Compound & Space group & System & experiment & Functional & Remark & Calculated E_gap [eV] \\
\hline
Sn2GeSeTe2 & P3m1 & - & - & HSEsol & - & 0.58 \\
Ba2HfO4 & I4/mmm & (001) surface, 20.3 Å film & - & HSE06@PBE & - & 4.00 \\
In2GaN2As & P3m1 & (11-20) face, thickness t = 5.4 Å & - & PBE+D3(BJ) & - & 0.21 \\
MgCdZn2O4 & P3m1 & (11-20) face, thickness t = 6.7 Å & - & HSE06@PBE & - & 2.82 \\
AlGa4P4Sb & Cm & - & - & PBE0@PBE & - & 2.02 \\
P-AuBr & - & sheet, 2-layer & - & r²SCAN+D3(BJ) & - & 2.05 \\
NbNBr & P3m1 & - & - & SCAN & - & 0.00 \\
HfTa3Si4 & Pmm2 & - & - & PBE & - & 0.00 \\
Mg5S4Te & R-3m & (11-20) surface, 5.7 Å film & - & PBEsol & - & 0.17 \\
ZrPtS2Se2 & Pm & sheet, 1 layer & - & HSE06@PBE & - & 1.21 \\
SnGeSi2O8 & P1 & - & - & PBEsol & doubtful & 3.15 \\
Be4Se3S & P-43m & - & - & GW (G₀W₀@PBE) & - & 3.68 \\
MgCd2Se3 & P63mc & - & - & PBE & - & 1.00 \\
Ga3AsP2 & Cmc21 & - & - & HSE06@PBE & - & 1.91 \\
Cd2ZnS3 & I-4m2 & (100) surface, 8.1 Å film & - & HSEsol & - & 2.72 \\
AlGa3O6 & R3 & - & Al0.5Ga1.5O3 (alloy, monoclinic beta, C2/m): band gap = 5.15 eV (film, XPS energy loss onset) & PBEsol & - & 3.32 \\